First-principles data

DSH run on C16H20S2 [P-1], at 4 GPa finished: calculated band gap = 4.12 eV
DFT-HSE06 run on Cd3SSe3Sn2Te [Cm], constrained to the Cd3Zn2Se3TeS lattice (remark: doubtful: a control may not isolate what it is meant to, or may not be quite as described) finished: calculated band gap = 1.52 eV
DFT-HSE06 run on BaCu2O3 [Cmmm], -0.5% biaxial strain parallel to (001) finished: calculated band gap = 0.00 eV
DFT-r2SCAN run on GaO12V3Y4 [P-1], constrained to the Y4Al3GaO12 lattice (remark: doubtful: the gap is so narrow that the bands may be crossed or inverted) finished: calculated band gap = 0.11 eV
HISS+SOC run on RhPt2Cu4Ni [I4/mmm] finished: calculated band gap = 0.00 eV
B3LYP run on CuP2ScSe6 [P-31c] finished: calculated band gap = 2.19 eV
revPBE0 run on Pb5SrTe6 [C2/m], -3% biaxial strain parallel to (001) finished: calculated band gap = 1.97 eV
LAK run on FeGaAl [P42/mmc] (remark: not the ground state) finished: calculated band gap = 0.00 eV
HSE12s run on BeCd3SeTe3 [Amm2] finished: calculated band gap = 1.92 eV
DFT-HSE06 run on Br3IK2Mg [Immm], P = 1.5 GPa finished: calculated band gap = 4.69 eV
rev-vdW-DF2 run on S2Sb6Se2Te5 [C2/m] (remark: doubtful: the gap is so narrow that the bands may be crossed or inverted) finished: calculated band gap = 0.07 eV
DFT-r2SCAN run on Mn12Sn5 [R32], on the lattice of Mn12Ge5 finished: calculated band gap = 0.00 eV
DFT-r2SCAN run on BiGeSe2Y4 [Imma], -2% biaxial strain parallel to (001) finished: calculated band gap = 0.00 eV
PBEsol+D3(BJ) run on BrI2Na3 [Cm] finished: calculated band gap = 3.79 eV
DFT-PBEsol run on MnO8Ta3 [Cm], constrained to the V3MnO8 lattice finished: calculated band gap = 0.00 eV
HSE12s run on Al2HfTi2Zn2 [P2/m] finished: calculated band gap = 0.00 eV
DFT-PBEsol run on GaAl2N3 [Amm2], on the lattice of InAl2N3 finished: calculated band gap = 1.34 eV [observed: GaAl2N3 (alloy, P63mc): band gap 4.87 eV (film, optical transmittance and reflectance)]
mBJ run on GeO6Si2 [C222], +1.6% biaxial strain parallel to (001) finished: calculated band gap = 7.17 eV
rev-vdW-DF2 run on indium monoarsenide (InAs) [P-6m2] finished: calculated band gap = 0.00 eV [observed: InAs (zincblende, F-43m): band gap 0.35 eV (300 K)]
DD-RSH-CAM run on dilead silicate (Pb2SiO4) [Pnma] finished: calculated band gap = 5.14 eV
PBEsol+DMFT run on CrHfNaTe4 [Cm] finished: calculated band gap = 0.21 eV
HSE12+SOC run on Au2Cu3NiGa2 [Amm2], on the lattice of Au2Cu3NiSn2 finished: calculated band gap = 0.00 eV
DFT-HSE06 run on CsO4RbW [I-4], constrained to the CsRbOsO4 lattice finished: calculated band gap = 5.89 eV
RS-DDH run on rubidium hexafluoridobromate(V) (RbBrF6) [R-3m], constrained to the CsBrF6 lattice finished: calculated band gap = 7.28 eV
vdW-DF-cx run on PtS2Se4Zr2 [P3m1] finished: calculated band gap = 0.22 eV
DFT-HSE06 run on Al3Co3Li3Nb2Ta [Cc] finished: calculated band gap = 0.55 eV
BEEF-vdW run on Al5As3N7P [P3m1] finished: calculated band gap = 0.00 eV
PBEsol+SOC run on elemental ruthenium (Ru) [Pm-3n] finished: calculated band gap = 0.00 eV [observed: Ru (phase not stated): band gap 0 eV (a metal, no gap)]
CAM-B3LYP run on AuCsO [I4/mmm] finished: calculated band gap = 5.33 eV
HISS run on Fe3Al [Fm-3m], -1.2% uniaxial strain along [111] finished: calculated band gap = 0.00 eV [observed: unstrained Fe3Al (Fm-3m): band gap 0 eV (metallic, no gap)]
DFT-PBEsol run on GeMn2 [P6_3/mmc], ε_biax = +2.25% in the (0001) plane, all other strains zero finished: calculated band gap = 0.00 eV
HSE06+D3 run on 4H-gallium monoselenide, shear strain of +2.4% between the [11-20] and [0001] directions finished: calculated band gap = 1.92 eV [observed: GaSe (P63mc): band gap 2.3 eV (film, 3 layers, 77 K, scanning tunnelling spectroscopy)]